Simulation summary

Compound; Symmetry; Case; Theory; Remark; Result; measured
RbKAg2Se2; P4mm; -; DFT-PBEsol; -; bulk modulus 27 GPa; -
SnCSi; Imm2; +1.2% biaxial strain in the (001) plane; DFT-r2SCAN; -; "cell parameter a 3.567 angstrom; lattice parameter b 3.736 angstrom; cell length c 15.64 angstrom; mass density 5.061 g/cc; average nearest-neighbor distance ⟨d_NN⟩ 2.162 angstrom; shortest C–neighbor distance in the first coordination shell 2.032 angstrom"; -
LaZnAl; Imma; -; PET-OMAD-S (machine-learned potential); -; E_form -0.4 eV atom⁻¹; -
potassium tantalum oxide; Cmmm; -; DSH; -; calculated energy gap 4.5 eV; KTaO3 (Pm-3m): band gap 3.5 eV (powder, diffuse reflectance)
Ta2ZrWC2; P3m1; -; MACE-MPA-0 (machine-learned potential); -; E_form -0.5 eV atom⁻¹; -
Mg2In2S2Se3; P-3m1; -; DFT (LDA); -; electron effective mass 0.12 m_0; -
GaSiCN; P3m1; -; DFT-PBEsol; -; bulk modulus 205 GPa; -
δ-AuSn; P63/mmc; +1% uniaxial strain along [11-20]; PET-OMat-S (machine-learned potential); without LO-TO splitting; highest optical phonon frequency at Γ 154 cm^-1; -
Zr3VP4; P3m1; -; PET-OMat-S (machine-learned potential); -; lowest zone-center optical phonon frequency (negative if imaginary) 108.7 cm^-1; -
LaPtIn3; I4mm; -1% biaxial strain in the (001) plane; PET-OMAD-S (machine-learned potential); without LO-TO splitting; highest optical phonon frequency at Γ 190 cm^-1; -
Y2ScZn3; P4/mmm; -; r²SCAN+SOC; -; E_form -0.4 eV atom⁻¹; -
Sc2PbSnO6; R3; +1% biaxial strain in the (0001) plane; DFT-PBEsol; -; lowest zone-center optical phonon frequency (negative if imaginary) 79.17 cm^-1; -
BaMgAl3; I-4m2; -; OFR2; -; atomic volume 25 Å³/atom; -
Cu2GaTlS4; I-42m; -; r²SCAN+D3(BJ)-ATM; -; E_form -0.6 eV atom⁻¹; -
Pt2AgAu; P2/m; +1% biaxial strain in the (001) plane; DFT-r2SCAN; without LO-TO splitting; highest optical phonon frequency at Γ 188 cm^-1; -
ZrTa2Al4; I4/mmm; -; DFT-HSE06; without LO-TO splitting; highest optical phonon frequency at Γ 434 cm^-1; -
Zn3Se2Te; Imm2; +3% biaxial strain in the (001) plane; Stillinger-Weber (force field); -; "strain energy E_s 14.14 meV/atom; mean in-plane stress σ_∥ (positive = tensile) 2.936 GPa"; -
Lu2S; P63mc; -; DFT-PBEsol; -; electrical resistivity at 300 K 108 μΩ cm; -
YNiSb; P63/mmc; on the lattice of YNiAs; DFT (LDA); -; "DOS within ~0.2 eV of E_F 0.457 states/eV per atom; max. atomic spin moment m_s 0.000 Bohr magnetons"; -
Pt5Zn; P4/mmm; -; DFT-PBEsol; -; "lowest zone-center optical phonon frequency (negative if imaginary) 48.81 cm^-1; ab-plane electron-phonon resistivity at 300 K 12.95 μΩ cm; phonon-limited resistivity along the c axis at 300 K 26.06 μΩ cm; EPC constant λ 0.566; electron mean free path (EMFP) at 300 K 5.652 nm"; -
Ag2H6As2IBr; Pm; -; HSE03; -; calculated energy gap 2.8 eV; -
Mg2NiO3; Immm; -; DFT-PBEsol; -; "G_H 112.0 GPa; aggregate Young's modulus Y (VRH) 277.1 GPa; max. atomic spin moment m_s 1.450 Bohr magnetons; ν_VRH 0.237; polycrystalline longitudinal sound velocity 8.314 km s⁻¹; transverse sound velocity v_t of the polycrystalline aggregate 4.878 km s⁻¹"; -
Hf2WPd; P4/mmm; +3% uniaxial strain along [110]; PET-OMat-S (machine-learned potential); -; atomic volume 19 Å³/atom; -
MgMn2Se2Te; Imm2; on the lattice of MgZn2Se2Te; PBEsol+DMFT; -; "largest lasting magnetic moment of any d shell in the paramagnetic regime 4.797 Bohr magnetons; highest instantaneous on-site magnetic moment of the d electrons 4.818 Bohr magnetons"; -